| compound | symmetry | system | method | remark | result | measured |
|---|---|---|---|---|---|---|
| tin oxide (SnO) | Pmn21 | - | CHGNet 0.3.0+D3(BJ) (machine-learned potential) | - | volume 18.7 Å³ per atom | SnO (P4/nmm): volume 17.46 Å³/atom (diffraction) |
| TlIF6 | R-3m | - | PBEsol | - | volume 18.8 Å³ per atom | - |
| intermetallic Ni2Mn | P-3m1 | - | LDA | not the ground state | computed band gap 0.00 eV | - |
| intermetallic Nb3VCr2Co2 | Pmm2 | - | HSE06 | - | density of states within about 0.4 eV of the Fermi level 0.524 states/eV per atom | - |
| intermetallic Pt3Ni | P4/mmm | - | vdW-DF-cx | - | net magnetic moment 0.30 μB per atom | - |
| calcium gallium oxide (Ca2Ga2O5) | Ima2 | -1% (001) biaxial strain | evGW0@r2SCAN | - | computed smallest direct gap 4.712 eV | - |
| intermetallic Ag7Au2 | I4/mmm | - | PET-OMat-S (machine-learned potential) | - | lowest optical phonon at the zone centre (negative if imaginary) 27.89 cm⁻¹ | - |
| CaSbAsO6 | P312 | - | HSE06 | - | computed smallest direct gap 5.360 eV; hole mass (harmonic mean over directions) 3.880 m_e | - |
| lead cadmium sulfide (Pb3CdS4) | Imma | - | HSE06 | doubtful: it includes the strain energy of another functional's geometry | energy relative to the P4/mmm order -13.11 meV/atom | - |
| intermetallic Ti2NbAl5 | I4/mmm | shear strain of +2.25% between the [100] and [001] directions | PET-OMat-S (machine-learned potential) | - | energy relative to the unstrained cell 2.508 meV/atom; shear stress 2.205 GPa | - |
| barium palladium oxide (BaPdO3) | P63/mmc | - | PBEsol+DMFT | - | largest lasting moment of a d shell in the paramagnet 0.000 μB; largest instantaneous moment of a d shell 1.109 μB | - |
| intermetallic LaY2Co4Ga2 | C2/m | +2.25% [001] uniaxial strain, lateral dimensions fixed | PBEsol | - | net magnetic moment 0.08 μB per atom | - |
| LaYO3 | R-3 | +1.5% biaxial strain in the (11-20) plane | PBEsol | - | energy relative to the unstrained cell 3.620 meV/atom; mean in-plane stress, positive in tension 2.415 GPa | - |
| Hg4SSeTe2 | I-4 | +1.6% (100) biaxial strain | PBEsol+D3 | - | computed band gap 0.00 eV | - |
| BaYLiSSe2 | Cmcm | - | r2SCAN | - | hole mass (harmonic mean over directions) 0.576 m_e | - |
| intermetallic ZrAg3 | Pm-3m | - | PET-OMat-S (machine-learned potential) | - | longitudinal speed of sound in a polycrystal 3.536 km/s; transverse speed of sound in a polycrystal 1.285 km/s; elastic Debye temperature 161.5 K | - |